Calculated properties

Within DFT (r2SCAN), rhombohedral Hg7As6O18 in R32 is found to have a hole effective mass in the heaviest direction of 34.41 m0, a separation ΔE between the top valence band and the next lower band at the hole band edge of 1.67 eV, a smallest vertical gap to the next band up among states near the conduction band edge of 1.84 eV, a smallest energy separation to the next band among states near the valence band maximum of 1.45 eV, a magnitude of the exchange splitting of the conduction band edge of 0.00 eV and an absolute VBM offset between spin channels of 0.00 eV.
Within r2SCAN+rVV10, K2Hg3Se4 in Ibam is found to have a hole effective mass in the heaviest direction of 3.08 m0, a separation ΔE between the top valence band and the next lower band at the hole band edge of 0.27 eV, a smallest vertical gap to the next band up among states near the conduction band edge of 0.74 eV, a smallest energy separation to the next band among states near the valence band maximum of 0.01 eV, a magnitude of the exchange splitting of the conduction band edge of 0.00 eV and an absolute VBM offset between spin channels of 0.00 eV.
Within r2SCAN+rVV10, orthorhombic Cu2SrGeSe4 in Ama2 is found to have a hole effective mass in the heaviest direction of 3.61 m0, a separation ΔE between the top valence band and the next lower band at the hole band edge of 0.42 eV, a smallest vertical gap to the next band up among states near the conduction band edge of 0.50 eV, a smallest energy separation to the next band among states near the valence band maximum of 0.22 eV and a highest conduction- or valence-band effective mass m* in any direction of 3.61 m0.
β-TeO3 was studied in DFT (r2SCAN), where its hole effective mass in the heaviest direction equals 4.04 m0, its minimum vertical separation between the two highest valence bands near the VBM equals 0.10 eV and its smallest vertical gap to the next band up among states near the conduction band edge equals 4.98 eV.
defect chalcopyrite ZnGa2Te4 in I-4 was studied in r2SCAN+rVV10, where its hole effective mass in the heaviest direction equals 0.54 m0, its separation ΔE between the top valence band and the next lower band at the hole band edge equals 0.00 eV, its smallest vertical gap to the next band up among states near the conduction band edge equals 0.06 eV, its smallest energy separation to the next band among states near the valence band maximum equals 0.00 eV and its complexity factor Nv*K* for electrons equals 1.0.
trigonal Cu3CsS2 in P-3m1 was studied in r2SCAN+rVV10, where its hole effective mass in the heaviest direction equals 2.24 m0, its separation ΔE between the top valence band and the next lower band at the hole band edge equals 0.00 eV, its smallest vertical gap to the next band up among states near the conduction band edge equals 1.67 eV and its smallest energy separation to the next band among states near the valence band maximum equals 0.00 eV.
Within r2SCAN+rVV10, wurtz-stannite GaCd2AgSe4 is found to have a hole effective mass in the heaviest direction of 1.66 m0, a separation ΔE between the top valence band and the next lower band at the hole band edge of 0.10 eV, a smallest vertical gap to the next band up among states near the conduction band edge of 1.35 eV, a smallest energy separation to the next band among states near the valence band maximum of 0.02 eV, a magnitude of the exchange splitting of the conduction band edge of 0.00 eV and an absolute VBM offset between spin channels of 0.00 eV.
CsCl-type TlI in Pm-3m was studied in r2SCAN+rVV10, where its hole effective mass in the heaviest direction equals 0.57 m0, its separation ΔE between the top valence band and the next lower band at the hole band edge equals 1.51 eV, its smallest vertical gap to the next band up among states near the conduction band edge equals 0.00 eV and its smallest energy separation to the next band among states near the valence band maximum equals 0.34 eV.
orthorhombic IrBiTe in Pca21 was studied in DFT (r2SCAN), where its hole effective mass in the heaviest direction equals 0.49 m0, its separation ΔE between the top valence band and the next lower band at the hole band edge equals 0.68 eV, its smallest vertical gap to the next band up among states near the conduction band edge equals 0.00 eV, its smallest energy separation to the next band among states near the valence band maximum equals 0.32 eV and its r2SCAN n-type Fermi surface complexity factor Nv*K* equals 2.5.
delafossite CuAlO2 in R-3m was studied in DFT (r2SCAN), where its hole effective mass in the heaviest direction equals 5.60 m0, its separation ΔE between the top valence band and the next lower band at the hole band edge equals 1.22 eV, its smallest vertical gap to the next band up among states near the conduction band edge equals 4.42 eV, its smallest energy separation to the next band among states near the valence band maximum equals 0.97 eV, its heavier-carrier mean m* equals 2.39 m0 and its ⟨m*⟩(heavier carrier)/⟨m*⟩(lighter carrier) equals 3.18. In experiments on CuAlO2 (R-3m), the hole mass is 0.9 m_e (delafossite 3R, single crystal, in the basal plane, 300 K, ARPES).
Within DFT (r2SCAN), rhombohedral Zn4KP3 in R-3m is found to have a hole effective mass in the heaviest direction of 3.00 m0, a separation ΔE between the top valence band and the next lower band at the hole band edge of 0.00 eV, a smallest vertical gap to the next band up among states near the conduction band edge of 0.78 eV, a smallest energy separation to the next band among states near the valence band maximum of 0.00 eV and a heavier-carrier mean m* of 0.51 m0.
orthorhombic ZnNH in Pca21 was studied in DFT (r2SCAN), where its hole effective mass in the heaviest direction equals 14.96 m0, its separation ΔE between the top valence band and the next lower band at the hole band edge equals 0.12 eV, its smallest vertical gap to the next band up among states near the conduction band edge equals 2.45 eV, its smallest energy separation to the next band among states near the valence band maximum equals 0.06 eV and its average intralayer effective mass of electrons at the r²SCAN level equals 0.16 m0.